First-principles data

ordered W0.5Mo0.5Se2 (#187), (0001)-plane biaxial strain: +0.8% | PBEsol0 | calculated band gap: 2.01 eV [lab value: W0.5Mo0.5Se2 (monolayer, P63/mmc): optical gap = 1.57 eV (monolayer, 300 K, photoluminescence)]